According to DFT-LDA, CuGaSeTe (space group I212121) has a cell volume per atom of 23.7 Å3/atom.

According to DFT (PBEsol), GaAl4As2N3 (space group C2) has a cell volume per atom of 14.4 Å3/atom.

According to DFT (PBEsol), CaPbO3 (space group C2/m) has a cell volume per atom of 15.2 Å3/atom.

According to BLYP, BaCaNiSbO6 (space group F-43m) has a cell volume per atom of 13.2 Å3/atom.

At the DFT-LDA level, ordered HfSSe0.5Te0.5 (space group P3m1) shows a cell volume per atom of 22.9 Å3/atom.

At the r2SCAN+D3(BJ) level, Sr3CaTa2O9 (space group P-3m1) shows a cell volume per atom of 13.9 Å3/atom.

According to r2SCAN meta-GGA, ordered Cd0.25Hg0.5Zn0.25Te (space group Amm2) has a cell volume per atom of 33.6 Å3/atom.

At the DFT (PBEsol) level, NbSbO5 (space group P4/n) shows a cell volume per atom of 13.5 Å3/atom.

According to TM, Ni5GeSi (space group P4/mmm) has a cell volume per atom of 11.4 Å3/atom.

At the HSE06 hybrid DFT level, Ni4MgSb (space group C2/m) shows a cell volume per atom of 12.8 Å3/atom.

At the DFT (PBEsol) level, YAgSSe (space group R-3m) shows a cell volume per atom of 22.3 Å3/atom.

At the r2SCAN meta-GGA level, ordered Cs0.5Rb0.5PbBr3 (space group Pmn21) shows a cell volume per atom of 37.3 Å3/atom.

At the DFT (PBEsol) level, Hf2Sn (space group Fmmm) (remark: doubtful: it relaxed to a cell whose proportions differ from the given one's by over 8%) shows a cell volume per atom of 21.2 Å3/atom.

According to rigid-ion Morse (force field), Mg2ZnO3 (space group I4/mmm) has a cell volume per atom of 9.4 Å3/atom.

According to r2SCAN meta-GGA, AlB2-type HfB2 (space group P6/mmm) (-3% [11-20] uniaxial strain) has a cell volume per atom of 9.7 Å3/atom. Experimentally, unstrained HfB2 (P6/mmm) has a volume of 9.90 Å³/atom (diffraction).

According to r2SCAN meta-GGA, Ba4AgAu3As2P2 (space group Imm2) has a cell volume per atom of 26.8 Å3/atom.

According to DFT-LDA, Ti6Ga2C (space group P4/mmm) (+2% uniaxial strain along [001]) has a cell volume per atom of 14.4 Å3/atom.

According to HSE06 hybrid DFT, LaCu2InO4 (space group P-3m1) ((0001)-plane biaxial strain: -1.5%) has a cell volume per atom of 15.7 Å3/atom.

According to rSCAN, Sc2SbTe (space group P4/mmm) has a cell volume per atom of 25.3 Å3/atom.

At the r2SCAN meta-GGA level, ordered In0.4Ga0.2Al0.4Sb (space group R3m) shows a cell volume per atom of 31.6 Å3/atom.

At the HSE06 hybrid DFT level, MoPd4 (space group I4/m) ((001)-plane biaxial strain: +2%) shows a cell volume per atom of 14.9 Å3/atom.

According to DFT (PBEsol), ordered Cd0.8Hg0.2Se0.2Te0.8 (space group I-4) (+1.2% [110] uniaxial strain) has a cell volume per atom of 33.0 Å3/atom.

According to r2SCAN meta-GGA, Lu2Si2Se7 (space group C2/m) has a cell volume per atom of 27.5 Å3/atom.

According to r2SCAN+rVV10, KFePb2O6 (space group R3) (remark: not the ground state) has a cell volume per atom of 14.3 Å3/atom.

According to Hartree-Fock+SOC, BeCd3Te3Se (space group R3m) has a cell volume per atom of 32.6 Å3/atom.

At the SG4 level, ordered Cd0.2Mg0.4Zn0.4S0.2Te0.8 (space group Cm) shows a cell volume per atom of 29.0 Å3/atom.

According to DFT (PBEsol), BaAgSb (space group I41md) has a cell volume per atom of 30.7 Å3/atom. Measurements on BaAgSb (P63/mmc) find a volume of 30.99 Å³/atom (diffraction).

At the PET-MAD-S 1.6+D3(BJ) (machine-learned potential) level, ZrSe2 (space group I-42d) shows a cell volume per atom of 31.9 Å3/atom.

At the r2SCAN meta-GGA level, ZnGa2SiAs4 (space group I-42m) ((100)-plane biaxial strain: -2%) shows a cell volume per atom of 21.6 Å3/atom.

According to rev-vdW-DF2, RuRh2Pt (space group P4/mmm) has a cell volume per atom of 14.1 Å3/atom.

At the PET-OMAD-S (machine-learned potential) level, BeSe (space group P42/mnm) shows a cell volume per atom of 17.7 Å3/atom.

At the PET-OMat-S (machine-learned potential) level, CsNaOsO4 (space group I-4) ((100)-plane biaxial strain: -1.5%) shows a cell volume per atom of 24.1 Å3/atom.